First-principles data

formula & space group & system & functional & remark & result & lab value \\
\hline
zinc aluminum selenide & C2, monoclinic & - & PBEsol+D3 & - & calculated bandgap energy 2.5 eV & ZnAl2Se4 (I-4): band gap = 3.52 eV (at 13 K, by optical spectroscopy, on a single crystal) \\
Si5CGe4(100) slab & Imm2, orthorhombic & 7.5 Å film & PBEsol0 & - & calculated smallest valence-to-conduction band gap at the same k-point 1.083 eV & - \\
ordered Mg0.25Zn0.75Se & P-43m, cubic & - & rev-vdW-DF2 & - & mh* (harmonic average over directions) 0.254 m_e; mixing energy relative to ZnSe and MgSe in the F-43m structure 13.33 meV/atom & - \\
diiron arsenide & P4/nmm, tetragonal & Mn_{Fe} (12-fold site), 1 in 16 & r²SCAN & - & a-axis lattice constant 3.768 Å; c 5.891 Å; average distance from the dopant site to its 12 nearest neighbors 2.593 Å; per-atom volume change ΔV/V0 -0.365 % & - \\
tetragonal BaO2 & I4/mmm & (001) surface, 13.8 Å film & PBE & - & CBM depth below vacuum 2.0 eV & - \\
GeSb2Se4(11-20) slab & R-3m, rhombohedral & 9.7 Å film & PBEsol & - & specific surface energy 0.2 J/m2 & - \\
ZrHfAl4C5 & R3m, rhombohedral & - & PBEsol & - & DOS within ~0.4 eV of EF 0.165 states/eV per atom & - \\
Cd3SSe2 & P-3m1, trigonal & In_{Cd} (next to 6 Se), 1 in 12 & PET-OMAD-S (machine-learned potential) & - & substitution energy -0.2 eV & - \\
TiSiN2O & Cc, monoclinic & - & MACE-MPA-0+D3(BJ) (machine-learned potential) & doubtful: it relaxed to a cell whose proportions differ from the given one's by over 8% & bulk modulus 106 GPa & - \\
AuK3Ge4 & Pmmn, orthorhombic & neutral V_{Ge} (site 2 of 2), 32-atom cell & PBEsol & doubtful & calculated widest DOS gap near the Fermi level EF 0.217 eV & - \\
PtMn3 & P63/mmc, hexagonal & - & r²SCAN & - & N(EF) 0.450 states/eV per atom & - \\
WNbSe4 & P-6m2, hexagonal & Cl_{Se} (next to 3 W), 2.78% Cl & PBE+D3(BJ) & - & DOS within ~0.4 eV of EF 0.355 states/eV per atom & - \\
HfSi3O8 & C2/m & N substituting for O (site 1 of 3), 6.25% N & vdW-DF & - & calculated widest DOS gap near the Fermi level EF 2.125 eV; calculated HOMO-LUMO gap 1.369 eV & - \\
SnSiO4 & Cmmm & neutral Sn-on-Si antisite, under +0.8% of biaxial strain in the (001) plane ({001} on the underlying tetragonal axes), 24-atom cell & rSCAN & - & calculated widest DOS gap near the Fermi level EF 2.864 eV; calculated HOMO-LUMO gap 2.864 eV & - \\
TiMoN2 & P-6m2 & (11-20) surface, 5.7 Å film & PBEsol & - & work function Φ 4.0 eV & - \\
BiScSSeTe & - & neutral V_{Se} (next to 2 Bi and 1 Sc) in a sheet, 20-atom cell, from the pure elements & PET-OMAD-S (machine-learned potential) & - & ΔEf 1.8 eV & - \\
arsenopyrite (iron arsenic sulfide) & - & (010) slab, 8.4 Å film & PBE & doubtful & calculated bandgap energy 0.0 eV & bulk FeAsS (P21/c): band gap = 0.78 eV \\
Ge2SiC & P3m1, trigonal & - & PBEsol & - & a-axis lattice constant 3.539 Å; c 6.004 Å; theoretical density 4.725 g cm⁻³; ⟨dNN⟩ 2.060 Å; shortest interatomic distance 1.906 Å & - \\
Mg3SeO6 & R-3, rhombohedral & - & rSCAN & doubtful & mh* (harmonic average over directions) 3.860 m_e & - \\
Ti4CS(100) slab & I-4m2, tetragonal & 8.9 Å film & RPBE & - & DOS within ~0.2 eV of EF 0.762 states/eV per atom & - \\
zinc germanium nitride(11-20) slab & R3m, rhombohedral & 8.1 Å film & r²SCAN & - & ionization energy 5.5 eV & - \\
silver tetrachloroaluminate & C2/m, monoclinic & - & rev-vdW-DF2 & - & effective mass of electrons 0.38 m_e & - \\
pyrite-type ZnSe2 & Pa-3 & Br substituting for Se, 1 in 16 & PBE+D3(BJ) & - & net spin magnetic moment per cell 1 Bohr magnetons; largest local magnetic moment (spin contribution) 0.652 Bohr magnetons & - \\
rock-salt ScN & Fm-3m & (001) surface, 11.3 Å film & PBEsol & - & DOS within ~0.2 eV of EF 0.015 states/eV per atom & - \\